DFT results

compound; space group; system; method; remark; result; measured
BaSrSH2; C2/m; -; SOGGA11-X; -; calculated band-gap energy 4.56 eV; -
Ba2CaTeO6; Fm-3m; (110) surface, 11.8 Å film; PET-OMAD-S+D3(BJ) (machine-learned potential); -; γ_surf 1.46 J/m^2; -
CoNbGe2; P4/nmm; neutral Ge interstitial, 32-atom cell, from the pure elements; SevenNet-l3i5 (machine-learned potential); -; E_f 4.62 eV; -
Al2In4N4SbP; Cm; -; HSE06; -; ΔEf -0.17 eV atom⁻¹; -
(1 0 1)-oriented FeNi5 surface; P4/mmm; thickness t = 11.9 Å; r²SCAN; -; net magnetic moment μ 1.10 Bohr magnetons per atom; -
HfCrCo; Amm2; Fe substituting for Co (next to 2 Co, 4 Cr and 6 Hf), on 1 of 12 sublattice sites; r²SCAN-L; doubtful: it includes the strain energy of another functional's geometry; energy of substitution 0.20 eV; -
RuCo2Ni3Al6; I4mm; neutral vacancy on the Co sublattice (14-fold site), 24-atom simulation cell; r²SCAN; -; "average displacement of first-nearest-neighbor atoms away from the defect site -0.015 Å; displacement d_max of the most displaced host atom 0.059 Å"; -
sphalerite (ZnS); -; Ge substituting for Zn, on 1 of 16 sublattice sites; r²SCAN+rVV10; -; "calculated max. energy gap near EF 1.684 eV; calculated HOMO-LUMO energy gap ΔEHL 1.684 eV"; undoped ZnS (β, F-43m): band gap = 3.6 eV (0 K)
PtVMoSe6; Cm; two-dimensional (2D) nanosheet, 1-layer slab; rMS-RPBEl; -; work function Φ 5.29 eV; -
TeSe2; -; Ta substituting for Te in a sheet, on 1 of 16 sublattice sites; r²SCAN-L; doubtful; work function Φ 4.74 eV; -
CaAuGa; Imm2; -; r²SCAN; -; ΔEf -0.78 eV atom⁻¹; -
TiPdGe; P31m; Nb substituting for Pd, on 1 of 9 sublattice sites; r²SCAN+SOC; doubtful: the average over energy may be far from the value at the Fermi level itself, and can even change the other way; mean density of states in a window of roughly ±0.4 eV centred on EF 0.559 states/eV per atom; -
Nb2CuAl3; P6_3/mmc; -; r²SCAN+rVV10; -; ΔEf -0.48 eV atom⁻¹; -
CaMgVO4F; C2/c; Ag substituting for Ca, 1 in 4; M05; -; "calculated max. energy gap near EF 3.019 eV; calculated HOMO-LUMO energy gap ΔEHL 2.920 eV; cell spin magnetic moment 1 μB; max. atomic spin moment ms 0.512 μB"; -
Pb3S2Se; Immm; -; LDA; doubtful: it includes the strain energy of another functional's geometry; ΔEf -0.58 eV atom⁻¹; -
In6ReO12; R-3; -; r²SCAN; -; "unit-cell parameter a 9.527 Å; cell parameter along the c axis 8.927 Å"; a = 9.492, c = 8.933 Å (single crystal, single-crystal X-ray diffraction)
KPO2H2; C2/c; -; r²SCAN; -; "calculated max. energy gap near EF 5.700 eV; calculated HOMO-LUMO energy gap ΔEHL 5.700 eV"; -
(11-20)-oriented CsScS2 surface; P6_3/mmc; thickness t = 5.7 Å; SOGGA; -; valence band maximum below the vacuum level 3.75 eV; -
(10-10)-oriented Ti5Si surface; R32; thickness t = 4.3 Å; PBEsol; -; γ_surf 2.02 J/m^2; -
Sc8Si3Te4Se; R-3m; neutral interstitial Si, 32-atom supercell, elemental reference states; r²SCAN+D3(BJ)-ATM; doubtful: it includes the strain energy of another functional's geometry; E_f 2.58 eV; -
(11-20)-oriented BaCaAu2As2 surface; P-3m1; thickness t = 4.5 Å; MS1; doubtful: it includes the strain energy of another functional's geometry; γ_surf 0.78 J/m^2; -
VB; P2_1/m; -; r²SCAN; -; calculated band-gap energy 0.00 eV; VB (Cmcm): band gap = 0 eV (metallic, no gap)
In2Al3P4Sb; R3m; (11-20) surface, 4.1 Å film; HSE06; -; calculated Eg^dir 2.642 eV; -
TaWMo3S10; Cm; two-dimensional (2D) nanosheet, 1-layer slab; HSE06+D3(BJ); -; calculated band-gap energy 0.00 eV; -